Q: What does rev-vdW-DF2 give for CuAgCl₂ (P4/mmm)?
A: The volume is 19 Å³ per atom.

Task: estimate the rev-vdW-DF2 result for SnGe₃S₄ (Pm).
Answer: volume 22 Å³ per atom

Q: What does r2SCAN+rVV10 give for 1T-HfSe2 (P-3m1) (-2% biaxial strain in the (0001) plane)?
A: The volume is 24 Å³ per atom.

Q: What does DFT (PBEsol) give for SnGeO4 (P-421m)?
A: The volume is 11 Å³ per atom.

Q: What does PBE+D3(BJ) give for ScAl₂P₂As (P-6m2)?
A: The volume is 24 Å³ per atom.

Q: What does DFT-LDA give for Mg₂AuAg (Fm-3m) ((111) biaxial strain, ε = -1.5%)?
A: The volume is 16 Å³ per atom.

Q: What does DFT (PBEsol) give for In₂GaP₃ (Imm2)?
A: The volume is 24 Å³ per atom.

Task: estimate the rev-vdW-DF2 result for BiRuO₃ (P4mm).
Answer: volume 13 Å³ per atom

Q: What does PET-MAD-S 1.6 (machine-learned potential) give for R8 Si?
A: The volume is 18 Å³ per atom.
When Si (Fd-3m) is measured, the volume is 20.02 Å³/atom (300 K, diffraction).

Task: estimate the DFT (PBE) result for fcc Fe (Fm-3m) (remark: not the ground state; doubtful).
Answer: volume 11 Å³ per atom
Experiment gives it a volume of 11.89 Å³/atom (diffraction).

Task: estimate the rVV10 result for WMoO₆ (Pm).
Answer: volume 13 Å³ per atom

Q: What does SCAN give for SrAl2SnO6 (I-42m)?
A: The volume is 10 Å³ per atom.